We ran r2SCAN on BaHfSb2S6 [R3] and found that its net magnetic moment μ is 0.00 Bohr magnetons per atom.

When HgClO₂Br [P1, triclinic] is calculated with r2SCAN, the crystal density is 4.82 g/cm^3 and the atomization energy per atom is 1.85 eV/atom.

When KNaTe [P63mc] is calculated with r2SCAN (remark: without LO-TO splitting), the highest optical phonon frequency at Γ is 173 cm⁻¹.

When CoVO3 [P-1] is calculated with r2SCAN+U, the net magnetic moment μ is 0.00 Bohr magnetons per atom.

When Na₃PO₄ (tribasic sodium phosphate) [Pnma, orthorhombic] is calculated with r2SCAN, of the electrons alone, at long wavelengths, the optical refractive index is 1.516 and the n_max − n_min is 0.006. As measured, Na3PO4 (P-421c) has a refractive index of 1.508 (at 589 nm, greatest principal value).

When Tl₃VO₄ (thallium(I) orthovanadate) [P6₃, hexagonal] is calculated with r2SCAN, the crystal density is 7.02 g/cm^3, the decomposition energy (negative if stable) is -42 meV atom⁻¹ and the atomization energy per atom is 4.47 eV/atom.

We ran r2SCAN on LiSCN (lithium rhodanide) [C2/m, monoclinic] and found that its formation energy is -0.42 eV/atom.

When MoMgBa₂O₆ [Fm3̄m, cubic] is calculated with DD-r2SCANH with spin-orbit coupling, the difference between the lowest direct and fundamental band gaps (E_dir − Eg) in DD-r2SCANH is 0.06 eV.

We ran r2SCAN on Sr₂LiGe₆ [Cm, monoclinic] and found that its formation energy is -0.31 eV/atom.

We ran r2SCAN on AuPtTh [I4/mmm, tetragonal] and found that its V/N is 22.3 Å^3/atom.

We ran r2SCAN with independent particles and HSE06's gap, at long wavelengths on KNaAgPS4 [I-4] (gap: HSE06, wavelength: 1064, thickness: 500) and found that its zero-frequency IPA refractive index n(0) is 2.10 and its long-wavelength birefringence in the independent-particle approximation is 0.081.

We ran time-dependent LDA on Os₂Zr [Fd3̄m, cubic] and found that its main EELS peak energy (TDDFT) is 23.0 eV.

We ran r2SCAN on Th3Pd2 [R-3] and found that its V/N is 25.9 Å^3/atom.

When Cd₂Br₅CN [Cm, monoclinic] is calculated with HSE06, the calculated Eg^dir is 2.67 eV.

We ran r2SCAN on Cd2(O2)F2 [P21/c] and found that its formation energy is -1.57 eV/atom.

We ran HSE06 on Pb₂CsF₅ [I4/mmm, tetragonal] and found that its calculated Eg is 4.77 eV.

We ran vdW-DF3-opt2 on PbCaClF₃ [P4/nmm, tetragonal] and found that its crystal density is 5.59 g/cm^3 and its decomposition energy (negative if stable) is 11 meV atom⁻¹.

When Ba3Sc2O5S [P4/mmm] is calculated with r2SCAN, the formation energy is -3.26 eV/atom.

When Co2ReN3 [P4/mmm] is calculated with r2SCAN, the maximum local magnetic moment is 1.31 Bohr magnetons, the μ0M is 0.72 T, the magnitude of the spin polarisation P at the Fermi energy is 33 % and the E(lowest non-FM order) − E(FM) is 14.5 meV per magnetic atom.

We ran r2SCAN on GaMgLi [P6₃/mmc, hexagonal] and found that its V/N is 17.5 Å^3/atom.

When 1T-PdSe2 [P-3m1] is calculated with anisotropic Eliashberg theory in PBEsol, the anisotropic Eliashberg Tc is 0.4 K.

When TeO₂ (tellurium dioxide) [P4₁2₁2, tetragonal] is calculated with DD-r2SCANH with spin-orbit coupling, the calculated Eg is 5.47 eV. In the lab, it shows a band gap of 3.58 eV (powder, 295 K, diffuse reflectance).

We ran r2SCAN+rVV10 on Ba2BiSb2 [Immm] and found that its net magnetic moment μ is 0.00 Bohr magnetons per atom.

When LiMgBO3 [P213] is calculated with r2SCAN, the net magnetic moment μ is 0.00 Bohr magnetons per atom.